Compound	Space group	System	Method	Remark	Result	lab value
Au3ZnGa2	P4/mmm	-	PBEsol	-	bulk modulus 117 GPa	-
ordered Zr₀.₅Ti₀.₅NbN₂	#25	-	MACE-MPA-0 (machine-learned potential)	-	volume 11 Å³/atom	-
SrMgZn	#129	-	r²SCAN	-	formation energy -0.2 eV/atom	-
YPdP	#194	+2% biaxial strain in the (0001) plane	HISS	-	calculated band gap 0.0 eV	-
Cd4Zn4S7Se	P3m1	on the lattice of Mg4Zn4S7Se	HSE06	-	calculated smallest direct gap 1.958 eV	-
ordered Mg₀.₂₅Cd₀.₇₅S	#160	-4.5% biaxial strain in the (10-10) plane	HISS	-	calculated band gap 2.9 eV	-
alpha-arsenic telluride	-	-	rVV10	without LO-TO splitting	highest zone-center phonon frequency 181 cm-1	highest zone-centre phonon 200 cm⁻¹ (alpha, monoclinic, powder, 300 K, Raman spectroscopy)
Pb₄CGe₃	#38	-	r2SCAN+SOC	doubtful	density of states within about 0.2 eV of the Fermi level 0.308 states/eV per atom	-
AlB2-type zirconium diboride	-	-	GAM	-	density of states within about 0.4 eV of the Fermi level 0.098 states/eV per atom; Drude plasma energy (mean over directions) 4.495 eV; Drude plasma energy (in the basal plane) 4.635 eV; Drude plasma energy (along c) 4.199 eV; resistivity times mean free path, ρλ (mean over directions) 22.89 10⁻¹⁶ Ω m²; resistivity times mean free path, ρλ (in the basal plane) 21.13 10⁻¹⁶ Ω m²	-
ordered Cs₁.₅Rb₀.₅Te	#115	-0.75% biaxial strain in the (001) plane	HSE06	-	calculated band gap 2.5 eV	-
Zr3AgZn2	P4/mmm	-1.6% biaxial strain in the (001) plane	PBEsol	-	lowest optical phonon at the zone centre (negative if imaginary) 74.28 cm⁻¹	-
BeSiB	#216	on the lattice of BeAlB	LDA	-	density of states within about 0.2 eV of the Fermi level 0.375 states/eV per atom; mean Fermi velocity 9.375 10⁵ m/s	-
zinc-blende magnesium telluride	-	-	vdW-DF	-	volume 36 Å³/atom	MgTe (P63mc): volume 33.00 Å³/atom (diffraction)
HgZn2SeTe2	Imm2	-	Stillinger-Weber (force field)	-	volume 28 Å³/atom	-
Li₂YGaTe₄	#82	-	optB88-vdW	-	calculated band gap 1.5 eV	-
9R-barium metasilicate	-	-	r2SCAN+D4	-	volume 12 Å³/atom	-